First-principles data

rock-salt NaCl in Fm-3m by PBEsol (remark: doubtful; without LO-TO splitting) → highest optical phonon frequency at Γ 174 cm⁻¹; vs experiment: NaCl (Fm-3m): highest zone-centre phonon = 164 cm⁻¹ (film, far-infrared transmission)
Hf3ZrC2N2 in Pm, +0.5% uniaxial strain along [001] by MACE-MPA-0 (machine-learned potential) → volume 12.1 Å3/atom
ordered MoS0.75SeTe0.25 in P3m1 by GFN1-xTB (tight binding) (remark: doubtful: it relaxed to a cell whose proportions differ from the given one's by over 8%) → conduction-band effective mass 0.80 m0
ordered Cs0.5Li0.5AuCl3 in I-4m2 by PBE → calculated direct gap E_g,dir 0.550 eV
HCrO2 in Pm by PBEsol → volume 8.3 Å3/atom; vs experiment: HCrO2 (Pmn21): volume = 7.82 Å³/atom (diffraction)
Au4WO4 in I4/mmm by r2SCAN → DOS within ~0.2 eV of E_F 0.443 states/eV per atom
ordered Ba0.5Sr0.5ZrO3 in Pmm2, ε_[001] = -1.2%, uniaxial by rigid-ion Morse (force field) → volume 14.5 Å3/atom
LaRh2Ge2 in I4/mmm, lattice parameters set to LaNi2Ge2 values by PBEsol → DOS within ~0.2 eV of E_F 0.646 states/eV per atom
FePtPd2 in Fm-3m, at 8 GPa by PBE → DOS within ~0.2 eV of E_F 0.753 states/eV per atom, average v_F 3.130 10⁵ m/s, DOS spin polarization near E_F -22.59 %, largest on-site spin moment 3.308 μB
GaLuO3 in R-3 by SevenNet-0 (machine-learned potential) (remark: without LO-TO splitting) → highest optical phonon frequency at Γ 626 cm⁻¹
SnGe2SiO8 in Cmmm by HSE06@PBE → calculated electronic band gap 3.66 eV
ordered GaP0.75Sb0.25 in Amm2 by PBEsol (remark: without LO-TO splitting) → highest optical phonon frequency at Γ 355 cm⁻¹
Re2ZnAl in P4/mmm by PW91 → DOS within ~0.2 eV of E_F 0.921 states/eV per atom, average v_F 5.360 10⁵ m/s
Sr2TiRuO6 in P4/mmm, at 2 GPa by PBE → calculated electronic band gap 0.00 eV
MgCd2MnS4 in Pm by PBEsol → enthalpy of formation -0.77 eV/atom
ScY2InO6 in R3 by PBE → volume 13.6 Å3/atom
BaAl2ZrO6 in R32 by PBE → calculated direct gap E_g,dir 3.156 eV
CaMg2Bi2 in P-3m1, under biaxial strain of +1% in the (0001) plane, other dimensions fixed by HSE06@PBE → calculated direct gap E_g,dir 1.028 eV
Ti2HfCN2 in Immm, at a pressure of 16 GPa by vdW-DF-C09 → DOS within ~0.2 eV of E_F 0.311 states/eV per atom
ordered Ge0.875Si0.125 in R3 by LDA → lattice parameter a 9.665 Å, c 5.936 Å, theoretical density 5.565 g/cm^3, mean distance to the closest neighbouring atom 2.416 Å, shortest bond length from Ge to its first coordination sphere 2.375 Å, longest Ge bond length in the first coordination shell 2.482 Å
LiRhAl2 in Fm-3m by PBEsol → DOS within ~0.2 eV of E_F 0.369 states/eV per atom, average v_F 8.196 10⁵ m/s, intraband plasma frequency ω_p (isotropic average) 7.193 eV, direction-averaged ρλ 8.310 10⁻¹⁶ Ω m²
MgTi11Si8 in P4/m by PET-MAD-S 1.6 (machine-learned potential) (remark: without LO-TO splitting) → highest optical phonon frequency at Γ 445 cm⁻¹
ordered Mg0.5Zn0.5Se in R-3m, ε_[0001] = +2%, uniaxial by PBEsol → conduction-band effective mass 0.21 m0
Cu2AuAl in Fm-3m, at a pressure of 7.5 GPa by PBEsol → lattice parameter a 5.923 Å, theoretical density 11.22 g/cm^3, mean distance to the closest neighbouring atom 2.565 Å, shortest bond length from Cu to its first coordination sphere 2.565 Å, longest Cu bond length in the first coordination shell 2.565 Å, relative volume change -4.230 %
TiWSi4 in Amm2, ε_[100] = +1%, uniaxial by PET-MAD-S 1.6 (machine-learned potential) → volume 13.8 Å3/atom
RhCo in Fd-3m by RPBE (remark: doubtful: it includes the strain energy of another functional's geometry) → energy per atom referenced to the R-3m atomic arrangement -4.777 meV atom⁻¹
CdPTe3 in C2/m, under biaxial strain of +3.6% in the (001) plane by PBE+D3(BJ) (remark: doubtful: the gap is so narrow that the bands may be inverted) → conduction-band effective mass 0.12 m0
CdMnTi2O6 in R3, under biaxial strain of +0.75% in the (0001) plane by MACE-MPA-0 (machine-learned potential) → volume 11.9 Å3/atom
HfPtS4 in P2/m, under biaxial strain of +1.6% in the (001) plane, other dimensions fixed by PBE0+D3(BJ) → calculated electronic band gap 2.00 eV
VSnS4 in Imma by PBE (remark: without LO-TO splitting) → highest optical phonon frequency at Γ 320 cm⁻¹
MgZnO2 in P3m1, +1% biaxial strain in the (0001) plane by mBJ → calculated direct gap E_g,dir 3.294 eV; vs experiment: MgZnO2 (alloy, P63mc): band gap = 4.5 eV (film)
Ti2NbVO8 in Pmmm, under biaxial strain of +2% in the (100) plane, other dimensions fixed by PBEsol → mean distance to the closest neighbouring atom 1.975 Å, shortest bond length from O to its first coordination sphere 1.958 Å, longest O bond length in the first coordination shell 2.050 Å